| Compound | Space group | Case | experimental value | Theory | Remark | Result |
|---|---|---|---|---|---|---|
| Ba₃OS₂ | P-3m1 | - | - | HSE | - | cell parameter a 4.302 Å; cell length c 10.66 Å; theoretical density 4.781 g cm⁻³; mean nearest-neighbor separation 3.017 Å; average distance d_avg from Ba to the 6 nearest atoms 3.059 Å |
| PdNi2Al | P4/mmm | at 2.5 GPa | - | r²SCAN | - | cell parameter a 3.606 Å; cell length c 3.707 Å; theoretical density 8.638 g cm⁻³; mean nearest-neighbor separation 2.550 Å; smallest first-neighbour distance of palladium 2.550 Å; d_max from Pd to its first coordination shell 2.586 Å |
| PbFCl-type BaFI | - | - | a = 4.66 Å (PbFCl type); BaFI (P4/nmm): density 5.45 g/cm³ (Eu-doped) | r²SCAN | - | cell parameter a 4.671 Å; cell length c 8.039 Å; theoretical density 5.363 g cm⁻³; mean nearest-neighbor separation 2.997 Å |
| Mg5SSeTe3 | R3m | +0.8% uniaxial strain along [0001] | - | r²SCAN | - | cell parameter a 4.368 Å; cell length c 54.36 Å; theoretical density 3.413 g cm⁻³; mean nearest-neighbor separation 2.629 Å; smallest first-neighbour distance of sulfur 2.451 Å; d_max from S to its first coordination shell 2.602 Å |
| SrCaO2 | P4/mmm | at 6 GPa | - | r²SCAN | - | cell parameter a 3.481 Å; cell length c 4.919 Å; theoretical density 4.448 g cm⁻³; mean nearest-neighbor separation 2.460 Å; smallest first-neighbour distance of oxygen 2.460 Å; d_max from O to its first coordination shell 2.462 Å |
| MgZrZn | P4/nmm | (001) in-plane biaxial strain of +3.6% | - | r²SCAN | - | cell parameter a 3.234 Å; cell length c 11.21 Å; theoretical density 5.126 g cm⁻³; mean nearest-neighbor separation 2.835 Å; smallest first-neighbour distance of zirconium 2.906 Å; d_max from Zr to its first coordination shell 3.234 Å |
| RbCdF2Br | P4mm | - | - | r²SCAN | - | cell parameter a 4.246 Å; cell length c 6.763 Å; theoretical density 4.300 g cm⁻³; mean nearest-neighbor separation 2.418 Å; mean Br NN distance 2.591 Å |
| V₂MoCr | F-43m | - | - | r²SCAN | - | cell parameter a 5.965 Å; theoretical density 7.819 g cm⁻³; mean nearest-neighbor separation 2.583 Å |
| HfSeH₂ | R-3m | - | - | r2SCAN+D3(BJ) | - | cell parameter a 3.477 Å; cell length c 29.10 Å; theoretical density 8.482 g cm⁻³; mean nearest-neighbor separation 2.188 Å |
| ferroelectric LiNbO₃ | R3c | - | a = 5.148, c = 13.863 Å (hexagonal axes), density 4.647 g/cm³ (single crystal, congruent composition, Li/Nb = 0.944) | r²SCAN | - | cell parameter a 5.137 Å; cell length c 13.88 Å; theoretical density 4.642 g cm⁻³; mean nearest-neighbor separation 1.913 Å; smallest first-neighbour distance of oxygen 1.879 Å; d_max from O to its first coordination shell 2.239 Å |
| InBi | I4/m | - | - | GGA-PBEsol | - | cell parameter a 12.12 Å; cell length c 3.204 Å; theoretical density 9.133 g cm⁻³; mean nearest-neighbor separation 3.147 Å |
| Ba₄SeTe₃ | Pmmm | (001) in-plane biaxial strain of -0.8% | - | r²SCAN | - | cell parameter a 4.873 Å; lattice parameter b 6.919 Å; cell length c 9.917 Å; theoretical density 5.021 g cm⁻³; mean nearest-neighbor separation 3.433 Å; smallest first-neighbour distance of tellurium 3.460 Å |
| Cd₂MnS₃ | P6₃mc | (11-20) in-plane biaxial strain of +3% | - | HSE | not the ground state | cell parameter a 4.187 Å; cell length c 20.61 Å; theoretical density 4.115 g cm⁻³; mean nearest-neighbor separation 2.522 Å; smallest first-neighbour distance of cadmium 2.556 Å; d_max from Cd to its first coordination shell 2.588 Å |
| Li₂CdSnTe₃Se | Cm | - | - | r²SCAN | - | cell parameter a 8.793 Å; lattice parameter b 8.952 Å; cell length c 7.670 Å; theoretical density 4.712 g cm⁻³; mean nearest-neighbor separation 2.637 Å; conventional unit cell angle β 124.4 degrees |
| Y₂Sc₃In₂N₇ | R3m | (0001) in-plane biaxial strain of -3% | - | HSE | - | cell parameter a 3.203 Å; cell length c 56.59 Å; theoretical density 6.344 g cm⁻³; mean nearest-neighbor separation 2.272 Å; smallest first-neighbour distance of scandium 2.230 Å; d_max from Sc to its first coordination shell 2.259 Å |
| GaAl2N3 | I-4m2 | -2% biaxial strain in the (001) plane | - | GGA-PBEsol | - | cell parameter a 3.065 Å; cell length c 13.50 Å; theoretical density 4.340 g cm⁻³; mean nearest-neighbor separation 1.892 Å; smallest first-neighbour distance of gallium 1.933 Å; d_max from Ga to its first coordination shell 1.933 Å |
| LaCoAl5 | P4/mmm | at 1.5 GPa | - | r²SCAN | - | cell parameter a 4.256 Å; cell length c 7.015 Å; theoretical density 4.349 g cm⁻³; mean nearest-neighbor separation 2.632 Å; smallest first-neighbour distance of cobalt 2.482 Å; d_max from Co to its first coordination shell 2.482 Å |
| In₃Al₂As₅ | R3m | at 1 GPa | - | HSE | - | cell parameter a 4.175 Å; cell length c 51.27 Å; theoretical density 4.976 g cm⁻³; mean nearest-neighbor separation 2.527 Å; smallest first-neighbour distance of arsenic 2.440 Å; d_max from As to its first coordination shell 2.635 Å |
| Sr₂Au₂PSb | Amm2 | - | - | r²SCAN | - | cell parameter a 8.631 Å; lattice parameter b 4.557 Å; cell length c 7.889 Å; theoretical density 7.727 g cm⁻³; mean nearest-neighbor separation 2.855 Å; average distance d_avg from Au to the 3 nearest atoms 2.630 Å |
| Ca₄S₃Se | P4/mmm | at 0.5 GPa | - | r²SCAN | - | cell parameter a 4.062 Å; cell length c 11.48 Å; theoretical density 2.942 g cm⁻³; mean nearest-neighbor separation 2.838 Å |
| K2NiF4-type Ba₂SnO₄ | - | (001) in-plane biaxial strain of +1.6% | Ba2SnO4 (I4/mmm): density 6.4 g/cm³ (nanostructure, experimental, nanocrystalline powder, hydrostatic in toluene); unstrained Ba2SnO4 (I4/mmm): a = 4.13, c = 13.27 Å | r²SCAN | - | cell parameter a 4.225 Å; cell length c 13.16 Å; theoretical density 6.463 g cm⁻³; mean nearest-neighbor separation 2.231 Å; smallest first-neighbour distance of oxygen 2.050 Å; d_max from O to its first coordination shell 2.113 Å |
| Mn5Fe | Cmmm | - | - | GGA-PBEsol | doubtful | cell parameter a 3.496 Å; lattice parameter b 10.57 Å; cell length c 3.433 Å; theoretical density 8.648 g cm⁻³; mean nearest-neighbor separation 2.435 Å |
| NbPd2 | Immm | at 6 GPa | - | r²SCAN | - | cell parameter a 2.795 Å; lattice parameter b 3.905 Å; cell length c 8.335 Å; theoretical density 11.16 g cm⁻³; mean nearest-neighbor separation 2.774 Å; smallest first-neighbour distance of palladium 2.774 Å |
| CH₅NO₂ | Pc | at 4 GPa | CH5NO2 (Pc): a = 3.775, b = 4.674, c = 9.095 Å (single crystal, 200 K, single-crystal X-ray diffraction, on the paper's own axes) | r2SCAN+D3(BJ) | - | cell parameter a 3.299 Å; lattice parameter b 4.475 Å; cell length c 8.764 Å; theoretical density 1.619 g cm⁻³; mean nearest-neighbor separation 1.097 Å; smallest first-neighbour distance of carbon 1.104 Å |
| Cu₄Sn | I4/m | - | - | r²SCAN | - | cell parameter a 5.943 Å; cell length c 3.815 Å; theoretical density 9.191 g cm⁻³; mean nearest-neighbor separation 2.557 Å; smallest first-neighbour distance of tin 2.658 Å; d_max from Sn to its first coordination shell 2.710 Å |
| Heusler MnRh₂Al | - | - | a = 6.022 Å (L2_1 Heusler) | r²SCAN | - | cell parameter a 6.009 Å; theoretical density 8.809 g cm⁻³; mean nearest-neighbor separation 2.602 Å |
| Ac₂AsH₂Br | P-3m1 | - | - | r²SCAN | - | cell parameter a 4.331 Å; cell length c 8.554 Å; theoretical density 7.300 g cm⁻³; mean nearest-neighbor separation 2.743 Å; average distance d_avg from As to the 12 nearest atoms 3.254 Å |
| Sn₂NiF₆ | P-3 | - | - | rVV10 | - | cell parameter a 5.852 Å; cell length c 4.148 Å; theoretical density 5.536 g cm⁻³; mean nearest-neighbor separation 2.150 Å |
| Ba₄Ge₃O₁₀ | I4/mmm | - | - | HSE | - | cell parameter a 3.933 Å; cell length c 28.70 Å; theoretical density 6.937 g cm⁻³; mean nearest-neighbor separation 2.118 Å; smallest first-neighbour distance of oxygen 1.864 Å; d_max from O to its first coordination shell 1.966 Å |
| Ga4Al2PSb5 | P3m1 | - | - | r²SCAN | - | cell parameter a 4.275 Å; cell length c 20.93 Å; theoretical density 4.875 g cm⁻³; mean nearest-neighbor separation 2.583 Å |
| SrCaI₄ | P2/m | (100) in-plane biaxial strain of +1% | - | HSE06+D3 | - | cell parameter a 7.081 Å; lattice parameter b 4.695 Å; cell length c 8.163 Å; theoretical density 3.888 g cm⁻³; mean nearest-neighbor separation 3.186 Å; smallest first-neighbour distance of iodine 3.162 Å |
| Tl₃RbS₂ | P-4m2 | at 0.5 GPa | - | r²SCAN | - | cell parameter a 5.230 Å; cell length c 7.367 Å; theoretical density 6.285 g cm⁻³; mean nearest-neighbor separation 3.191 Å; Tl-site bond length averaged over the 4 nearest neighbours 3.191 Å |